{"compound": "FeVO4", "space_group": "P31c", "method": "r2SCAN+U", "largest atom-resolved magnetic moment [μ_B]": 3.78, "μ_0M [T]": 0.00, "energy of the lowest non-ferromagnetic order relative to the ferromagnetic state [meV per magnetic atom]": -18, "experiment": "FeVO4 (P-1): ordered moment 4.51 μB (for Fe, the largest of three sites, along the ellipse's major axis, at 2 K, by neutron diffraction)"}
{"compound": "RhTa2S6", "space_group": "C2/m", "method": "rev-vdW-DF2", "cell volume per atom [Å³ per atom]": 19.1}
{"compound": "CsPtP", "space_group": "P21/c", "method": "HSE06", "calculated energy gap [eV]": 0.00}
{"compound": "2H-PbI2", "space_group": "P-3m1", "method": "HSE06", "calculated energy gap [eV]": 2.93, "experiment": "band gap 2.57 eV (hexagonal)"}
{"compound": "PaO2I", "space_group": "P-3m1", "method": "r2SCAN+rVV10", "exfoliation energy per unit area [meV Å⁻²]": 17.8}
{"compound": "NaLi2AsO4", "space_group": "Pmn21", "method": "DD-r2SCANH with spin-orbit coupling", "calculated energy gap [eV]": 8.59}
{"compound": "Li7Zn10Al3", "space_group": "R3", "method": "r²SCAN", "cell volume per atom [Å³ per atom]": 14.1}
{"compound": "CaEr6Ir2Po2", "space_group": "Imm2", "system": "compare: mixture", "method": "LDA", "remark": "4f levels left out", "V_0 (LDA) [Å³ per atom]": 25.42, "E_form calculated within the LDA [eV per atom]": -0.827}
{"compound": "Fe3Al2Ge3", "space_group": "P-4n2", "method": "LDA", "formation energy [eV per atom]": -0.27}
{"compound": "VFeP", "space_group": "Pnma", "system": "no spin", "method": "r²SCAN", "compression modulus [GPa]": 264}
{"compound": "Bi2Sn2Ge5Te10", "space_group": "R3m", "method": "HSE06", "calculated energy gap [eV]": 0.44}
{"compound": "SrSc2ThO6", "space_group": "I-42m", "method": "r²SCAN", "crystallographic density D_x [g/cm³]": 6.40, "energy above the convex hull of competing phases [meV/atom]": 95, "cohesive energy per atom [eV per atom]": 7.00}
{"compound": "B2 RuGa", "space_group": "Pm-3m", "method": "r²SCAN", "cell volume per atom [Å³ per atom]": 13.5, "experiment": "volume 13.64 Å³/atom (diffraction)"}
{"compound": "MoFeNi6", "space_group": "P-6m2", "method": "r²SCAN", "magnetic moment [Bohr magnetons per atom]": 0.77}
{"compound": "Rb2K8O5", "space_group": "I4/m", "method": "r²SCAN", "formation energy [eV per atom]": -1.14}
{"compound": "matlockite-type SrClF", "space_group": "P4/nmm", "method": "PBE0", "magnetic moment [Bohr magnetons per atom]": 0.00}
{"compound": "BaSnB2Se6", "space_group": "R-3", "method": "r2SCAN+rVV10", "formation energy [eV per atom]": -0.60}
{"compound": "KAgBi2O4", "space_group": "C2/m", "method": "HSE06", "calculated minimum direct band gap [eV]": 3.31}
{"compound": "CsNdRu4As4", "space_group": "P4/mmm", "method": "GGA-PBEsol", "crystallographic density D_x [g/cm³]": 7.82, "D(E_F) [per eV per atom]": 0.45}
{"compound": "Li3Sb", "space_group": "Fm-3m", "method": "r²SCAN", "calculated minimum direct band gap [eV]": 3.00, "experiment": "Li3Sb (Fm-3m): smallest direct gap 3.1 eV (film, optical)"}
{"compound": "Li6Zn5O8", "space_group": "F222", "method": "r²SCAN", "cell volume per atom [Å³ per atom]": 10.2}
{"compound": "Na3LaP2", "space_group": "P-3m1", "method": "HSE06", "calculated minimum direct band gap [eV]": 2.17}
{"compound": "Bi2GaAlO6", "space_group": "R3", "method": "HSE06", "calculated minimum direct band gap [eV]": 4.27}
{"compound": "GdIr2Si", "space_group": "Cmcm", "method": "r²SCAN", "crystallographic density D_x [g/cm³]": 13.14, "energy above the convex hull of competing phases [meV/atom]": -46, "cohesive energy per atom [eV per atom]": 6.81, "D(E_F) [per eV per atom]": 0.38}
{"compound": "Be7B2Se10", "space_group": "C2", "method": "r²SCAN", "modulus of rigidity [GPa]": 58, "Young's modulus [GPa]": 139}
{"compound": "CsYTe4", "space_group": "P4/nbm", "method": "HSE06", "calculated minimum direct band gap [eV]": 1.49}
{"compound": "Cs2KLaF6", "space_group": "Fm-3m", "method": "r²SCAN", "magnetic moment [Bohr magnetons per atom]": 0.00}
{"compound": "RbNaBe2F6", "space_group": "I4/mmm", "method": "TASK", "calculated direct–fundamental bandgap difference (TASK) [eV]": 0.03}
{"compound": "modified pyrochlore RbFe2F6", "method": "r²SCAN", "crystallographic density D_x [g/cm³]": 3.95, "energy above the convex hull of competing phases [meV/atom]": -28, "cohesive energy per atom [eV per atom]": 4.42, "D(E_F) [per eV per atom]": 0.50}
{"compound": "RbPb2ClF4", "space_group": "P4/mmm", "method": "an optimally tuned hybrid with spin-orbit coupling", "calculated energy gap [eV]": 4.93}
{"compound": "ScWB4", "space_group": "Immm", "method": "GGA-PBE", "crystallographic density D_x [g/cm³]": 8.27, "cohesive energy per atom [eV per atom]": 6.91, "D(E_F) [per eV per atom]": 0.28}
{"compound": "ScZrZn2", "space_group": "Fm-3m", "method": "GGA-PBE", "cell volume per atom [Å³ per atom]": 18.7}